DFT results

r2SCAN gives Ba2 Pb1 Si1 Zn2 (space group #38) a lattice constant b of 4.569 Å, a lattice constant c of 7.920 Å, a density of 5.902 g/cm³, a mean distance to the nearest neighbour of 2.939 Å and a mean distance from Si to its 3 nearest neighbours of 2.639 Å.
MS0 predicts that Be1 Cd2 Te4 Zn1 (space group #160) (under biaxial strain of +3% in the (0001) plane, other dimensions fixed) has an energy relative to the unstrained cell of 15.97 meV/atom and a mean in-plane stress, positive in tension of 2.709 GPa.
PBEsol predicts that Cd2 O5 Zn3 (space group #8) (+1.2% [100] uniaxial strain) has an energy relative to the unstrained cell of 0.686 meV/atom and a uniaxial stress, positive in tension of 1.393 GPa.
r2SCAN+SOC predicts that Hg3 Li1 Pd2 Y6 (space group #107) has a density of states within about 0.4 eV of the Fermi level of 0.648 states/eV per atom.
PBEsol gives Au1 Ti1 Zn2 (space group #216) (remark: without LO-TO splitting) a highest zone-center phonon of 219 cm⁻¹.
DD-RSH-CAM predicts that delafossite copper(I) aluminate (space group #166) (+1.6% [11-20] uniaxial strain, lateral dimensions fixed) has a calculated smallest direct gap of 5.322 eV.
TPSS predicts that titanium(II) sulfide (space group #63) (remark: doubtful: it includes the strain energy of another functional's geometry) has a formation energy of -1.51 eV per atom. Experiment gives TiS (P63/mmc) a formation enthalpy of -65 kcal/mol (298 K).
PET-OMat-S (machine-learned potential) predicts that Al1 As1 Ga2 Sb2 (space group #156) (at the lattice parameters of Ga2AlPSb2) has a lowest optical phonon at the zone centre (negative if imaginary) of 39.75 cm⁻¹.
PBEsol predicts that O6 Sn1 Te1 Zn1 (space group #149) (at the lattice parameters of CdSnTeO6) (remark: without LO-TO splitting) has a highest zone-center phonon of 606 cm⁻¹.
r2SCAN gives Ir2ZnSi (space group P4/mmm) a density of 14.88 g/cm³, a mean distance to the nearest neighbour of 2.542 Å, a lattice constant a of 2.868 Å, a lattice constant c of 6.487 Å and a mean distance from the Si site to its 8 nearest neighbours of 2.484 Å.
PBEsol predicts that Nb1 Pt3 Ru6 Ta2 (space group #12) (at 4 GPa) has a volume of 14.4 Å³ per atom.
PBEsol+SOC gives Ca3 Co1 O6 (space group #12) a magnetic moment of 0.30 μB per atom.
OFR2 predicts that T′-La2CuO4 (space group I4/mmm) has a density of states within about 0.2 eV of the Fermi level of 0.119 states/eV per atom.
r2SCAN predicts that CsInO2 (space group R3m) has an electron effective mass of 0.32 electron masses.
r2SCAN+D3(BJ) gives Mo1 Se3 Te1 V1 (space group #156) a formation energy of -0.66 eV per atom.
HSE06 gives Mg3 O4 Zn1 (space group #47) a calculated band gap of 4.80 eV.
PBEsol predicts that C2 Cu1 S1 Sc4 (space group #187) has a formation energy of -0.85 eV per atom.
r2SCAN predicts that As1 Mg1 P1 Sn1 (space group #9) has a volume of 26.3 Å³ per atom.
TM predicts that Cs4Rb2PAs (space group P-6m2) (remark: doubtful: it includes the strain energy of another functional's geometry) has a formation energy of -0.27 eV per atom.
TASK predicts that gallium orthophosphate (space group #82) has a calculated smallest direct gap of 7.482 eV. Experiment gives GaPO4 (P3121) a band gap of 7.1 eV.
TASK gives Ag2 Al2 Mg1 (space group #12) ((001) in-plane biaxial strain of +1.2%) a density of states within about 0.2 eV of the Fermi level of 0.227 states/eV per atom.
SevenNet-l3i5 (machine-learned potential) gives Mn2W (space group C2/m) a formation energy of 0.02 eV per atom.
SevenNet-0 (machine-learned potential) gives In2 Mg1 Sr1 (space group #225) a longitudinal speed of sound in a polycrystal of 2.705 km/s, a transverse speed of sound in a polycrystal of 0.555 km/s and an elastic Debye temperature of 61.83 K.
PBE0 gives Be4 K1 Li2 Na1 P3 Sb1 (space group #8) a calculated band gap of 1.87 eV.
sX-LDA predicts that SrAgRhH6 (space group F-43m) (on the lattice of CaAgRhH6) has a calculated band gap of 3.38 eV.
LDA predicts that Au1 Pd1 Rh1 Zr1 (space group #47) has a density of states within about 0.2 eV of the Fermi level of 0.173 states/eV per atom and a mean Fermi velocity of 3.913 10⁵ m/s.
MACE-MPA-0 (machine-learned potential) gives Al1 As2 Ga4 P3 (space group #44) a volume of 21.9 Å³ per atom.
PET-MAD-S 1.6 (machine-learned potential) gives orthorhombic lanthanum lutetium oxide ((001) in-plane biaxial strain of +2%) an energy relative to the unstrained cell of 7.944 meV/atom and a mean in-plane stress, positive in tension of 4.282 GPa.
rev-vdW-DF2 gives Mo1 Rh2 (space group #71) a volume of 14.4 Å³ per atom.
r2SCAN predicts that Al2 Ga1 N4 Sc1 (space group #25) ((001) in-plane biaxial strain of -1%) has a longest distance from Al to its first shell of neighbours of 1.916 Å and a strain normal to the (001) plane of 1.188 %.
SCAN+rVV10 gives H1 I2 Nd1 (space group #194) a hole mass (harmonic mean over directions) of 2.129 m_e and a largest spin moment on one atom of 2.710 μB.
PET-OMat-S+D3(BJ) (machine-learned potential) predicts that Cd3 Hg2 S4 Te1 (space group #160) has a volume of 27.1 Å³ per atom.